Simulation summary

PBEsol+U run on cubic perovskite BaTiO₃ finished: mean atomic volume = 12.8 Å3/atom; vs lab value: volume = 13.61 Å³/atom (diffraction)
GGA-PBEsol run on Ba₂ZrHfO₆ (P4/mmm) finished: mean atomic volume = 14.5 Å3/atom
MACE-MPA-0 (machine-learned potential) run on LaScB₂S₆ (R3̄) finished: mean atomic volume = 22.0 Å3/atom
SCC-DFTB (tight binding) run on Ag (Fm3̄m), at 1.5 GPa finished: mean atomic volume = 19.0 Å3/atom; vs lab value: Ag (Fm-3m) at ambient pressure: volume = 17.05 Å³/atom (293 K, diffraction)
GGA-PBE run on InGaPAs (R3m), +1% biaxial strain in the (0001) plane finished: mean atomic volume = 25.5 Å3/atom
rVV10 run on PdCdSb₃ (I4mm) finished: mean atomic volume = 25.6 Å3/atom
SevenNet-0 (machine-learned potential) run on Ba₃TaTi₂O₉ (P4/mmm), at 6 GPa finished: mean atomic volume = 13.1 Å3/atom
r2SCAN+D3(BJ) run on Mo4S7Se (Cm), -1.6% biaxial strain in the (100) plane finished: mean atomic volume = 17.7 Å3/atom
MACE-MPA-0 (machine-learned potential) run on CaF2-type NiSi₂, +0.75% biaxial strain in the (001) plane finished: mean atomic volume = 13.5 Å3/atom; vs lab value: unstrained NiSi2 (Fm-3m): volume = 13.17 Å³/atom (diffraction)
GGA-PBEsol run on CsInO2 (P63/mmc), at 4 GPa finished: mean atomic volume = 16.1 Å3/atom
RPBE run on ZnTiMoO₆ (Cm) finished: mean atomic volume = 12.7 Å3/atom
PET-OMat-S (machine-learned potential) run on GeHfCSn (R3m), at 2 GPa finished: mean atomic volume = 20.6 Å3/atom
GGA-PBE run on Ni3Si (Pm-3m) finished: mean atomic volume = 10.8 Å3/atom
GGA-PBEsol run on Pb₂ZrTiO₆ (Pmm2), +1% biaxial strain in the (010) plane finished: mean atomic volume = 13.7 Å3/atom
r2SCAN+D3(BJ) run on WZrS₃Se (P3m1) finished: mean atomic volume = 20.7 Å3/atom
Stillinger-Weber (force field) run on zinc-blende ZnS (F-43m), +2% biaxial strain in the (001) plane finished: mean atomic volume = 20.0 Å3/atom; vs lab value: unstrained ZnS (F-43m): volume = 19.84 Å³/atom (diffraction)
GGA-PBEsol run on SnSi₃CGe₃ (Cm), -1.5% biaxial strain in the (001) plane finished: mean atomic volume = 19.3 Å3/atom
PET-MAD-S 1.6 (machine-learned potential) run on Pb₂ZrGeN₄ (Cm), -3% biaxial strain in the (100) plane finished: mean atomic volume = 16.0 Å3/atom
GGA-PBEsol run on w-InN, -2.25% biaxial strain in the (11-20) plane finished: mean atomic volume = 15.1 Å3/atom; vs lab value: unstrained InN (P63mc): volume = 15.39 Å³/atom (diffraction)
MACE-MPA-0 (machine-learned potential) run on PbCdTe2 (P4/mmm), at 1.5 GPa finished: mean atomic volume = 31.2 Å3/atom
GGA-PBE run on YSc₆InN₈ (C2/m), +1.6% uniaxial strain along [001] finished: mean atomic volume = 12.3 Å3/atom
GGA-PBE run on Sb2FeGaO6 (R3), -4.5% biaxial strain in the (0001) plane finished: mean atomic volume = 12.3 Å3/atom
MACE-MPA-0 (machine-learned potential) run on GaInO₃ (R3̄c) finished: mean atomic volume = 11.2 Å3/atom; vs lab value: GaInO3 (P63/mmc): volume = 11.42 Å³/atom (diffraction)
GGA-PBEsol run on Al2YLuO6 (P3m1) finished: mean atomic volume = 11.6 Å3/atom
GGA-PBEsol run on LiAgCSe3 (Cc), at 3 GPa finished: mean atomic volume = 19.0 Å3/atom
SevenNet-l3i5 (machine-learned potential) run on K₂Sr₈Si₃S₅ (Fmm2), at 0.5 GPa finished: mean atomic volume = 29.3 Å3/atom
GGA-PBEsol run on GeSiC₂ (R3m) finished: mean atomic volume = 11.1 Å3/atom
GFN1-xTB (tight binding) run on GeSi2 (Cm) finished: mean atomic volume = 22.7 Å3/atom
LAK run on GaSb (I4̄m2), -2.25% uniaxial strain along [110] finished: mean atomic volume = 25.0 Å3/atom
GGA-PBEsol run on PbSiS4 (I-4) finished: mean atomic volume = 25.4 Å3/atom
LDA run on GaAlP₂ (R3m), -0.75% biaxial strain in the (11-20) plane finished: mean atomic volume = 19.7 Å3/atom
GGA-PBE run on HoMn₂Fe₄Cd₆ (Immm) finished: mean atomic volume = 17.7 Å3/atom